Mo2SeTe3 (space group Imm2) | rev-vdW-DF2 | cell volume per atom: 24.5 Å^3/atom
hcp Fe (space group P6$_{3}$/mmc), +2.25% (10$\bar{1}$0) biaxial strain | SevenNet-0 (machine-learned potential) | cell volume per atom: 10.6 Å^3/atom [lab value: unstrained Fe (Im-3m): volume = 11.64 Å³/atom (10 K, diffraction)]
ordered In$_{0.5}$GaAl$_{0.5}$Se$_{3}$ (space group R3) | LAK | calculated minimum direct band gap: 0.406 eV
NiCoPtSi6 (space group Imm2) | MS2 (remark: doubtful: it includes the strain energy of another functional's geometry) | enthalpy of formation: -0.27 eV/atom
wurtzite BeO (space group P6$_{3}$mc), under uniaxial strain of +1.6% in the [0001] direction | GW (G₀W₀@LDA) | calculated minimum direct band gap: 10.54 eV [lab value: unstrained BeO (P63mc): band gap = 10.6 eV]
Li$_{2}$ScBiS$_{4}$ (space group C2/m) | vdW-DF | cell volume per atom: 21.0 Å^3/atom
KIn$_{2}$CSb (space group P4mm) | PET-OMat-S (machine-learned potential) | elastic tensor component C$_{44}$: 8.00 GPa | Poisson's ratio from the Hill-averaged bulk and shear moduli: 0.320
Li2TaPO6 (space group P4/m), at 2 GPa | MACE-MPA-0+D3(BJ) (machine-learned potential) | cell volume per atom: 9.5 Å^3/atom
MgGeSn$_{2}$N$_{4}$ (space group C2) | PBE+D3 | average electron effective mass: 0.49 m_e
EuFe$_{6}$Co$_{6}$C$_{6}$ (space group R$\bar{3}$m) | PBE+U | net magnetization: 0.04 μB/atom
TiHf$_{2}$TaSi$_{4}$ (space group Pmmm) | GGA-PBEsol | enthalpy of formation: -0.48 eV/atom
InPS$_{4}$ (space group I$\bar{4}$) | HSE06@PBE | calculated minimum direct band gap: 3.482 eV [lab value: band gap = 3.44 eV]
Na$_{2}$CrFeF$_{6}$ (space group C2/m) | r²SCAN (remark: doubtful: it includes the strain energy of another functional's geometry) | enthalpy of formation: -2.67 eV/atom
NiSb$_{2}$O$_{4}$ (space group P4$_{2}$/mbc) | PBE+U | max. atomic spin moment m$_{s}$: 1.790 Bohr magnetons
KYCo$_{2}$O$_{6}$ (space group P4/mmm) | GGA-PBEsol | calculated density: 5.460 g/cc | nearest-neighbor distance averaged over all atoms: 1.998 Å | a: 5.397 Å | lattice parameter c: 3.569 Å | mean Y-site bond distance (CN = 8): 2.453 Å
CuCd2Zn3O6 (space group P3m1) | GGA-PBE | cell volume per atom: 13.7 Å^3/atom
Cu2ClBr (space group R-3m) | GFN1-xTB (tight binding) | bulk modulus K: 76 GPa
MoB$_{2}$ (space group P6$_{3}$/mmc), +2.25% uniaxial deformation along [1$\bar{1}$00], cell otherwise fixed | PET-MAD-S 1.6 (machine-learned potential) | strain energy E$_{s}$: 7.093 meV atom⁻¹ | applied uniaxial stress (σ > 0 for tension): 10.83 GPa
ordered Sn$_{0.25}$Si$_{0.25}$Ge$_{0.5}$ (space group P31m) | GGA-PBEsol | cell volume per atom: 24.8 Å^3/atom
ordered AlSe$_{0.5}$S$_{0.5}$, sheet | LDA | IP: 6.23 eV
ordered Sn$_{0.5}$Si$_{1.5}$GeC (space group Cm) | PET-MAD-S 1.6 (machine-learned potential) (remark: doubtful: it relaxed to a cell whose proportions differ from the given one's by over 8%) | bulk modulus K: 110 GPa
Co$_{4}$ZnGe$_{3}$ (space group R3) | r²SCAN | net magnetization: 0.29 μB/atom
ZnCo$_{2}$S$_{4}$ (space group Fd$\bar{3}$m), +1.2% (110) biaxial strain | GGA-PBEsol | calculated density: 4.782 g/cc | nearest-neighbor distance averaged over all atoms: 2.250 Å | shortest S–neighbor distance in the first coordination shell: 2.234 Å | maximum first-shell bond length around sulfur: 2.335 Å | ε$_{zz}$ (z normal to the (110) plane): -0.940 %
Suzuki-type Na$_{6}$MnCl$_{8}$, under uniaxial strain of +1.5% in the [110] direction | GGA-PBEsol (remark: doubtful) | hole effective mass (harmonic mean over directions): 3.489 m_e
ordered W$_{0.5}$Mo$_{0.5}$N (space group Imm2) | r²SCAN | DOS within ~0.2 eV of E$_{F}$: 0.507 states/eV per atom | avg. Fermi velocity v$_{F}$: 6.025 10⁵ m/s
MgZnSSe (space group R3m) | MACE-MPA-0 (machine-learned potential) | cell volume per atom: 23.6 Å^3/atom
Cu2Sb2Se5, sheet | LDA | DOS within ~0.2 eV of E$_{F}$: 0.626 states/eV per atom
alpha-GeTe (space group R3m), +1.6% biaxial strain in the (11-20) plane | GGA-PBE (remark: without LO-TO splitting) | highest Γ-point phonon frequency: 142 1/cm [lab value: unstrained GeTe (R3m): highest zone-centre phonon = 123 cm⁻¹ (Raman)]
anatase-type SnO$_{2}$ | GGA-PBEsol (remark: without LO-TO splitting) | highest Γ-point phonon frequency: 724 1/cm [lab value: SnO2 (rutile, P42/mnm): highest zone-centre phonon = 776 cm⁻¹ (single crystal, B2g, Raman)]
SrPbNb$_{2}$O$_{6}$ (space group P4/mmm), +3% (001) biaxial strain | GGA-PBE | ε$_{zz}$ (z normal to the (001) plane): -1.788 %
ordered In$_{1.25}$Al$_{0.75}$NP (space group P3m1) | PET-OMAD-S+D3(BJ) (machine-learned potential) | bulk modulus K: 101 GPa
gamma-TiCu | PET-OMAD-S (machine-learned potential) | softest optical mode frequency at q = 0 (negative if unstable): 176.2 1/cm